DFT results

| Compound | Symmetry | Case | Functional | Volume [Å³/atom] | lab value |
|---|---|---|---|---|---|
| wurtzite ZnS | P6₃mc, No. 186 | - | LDA | 18.5 | volume 19.81 Å³/atom (diffraction) |
| AlInO₃ | Cm, No. 8 | under biaxial strain of -0.8% in the (010) plane | PBEsol | 11.0 | - |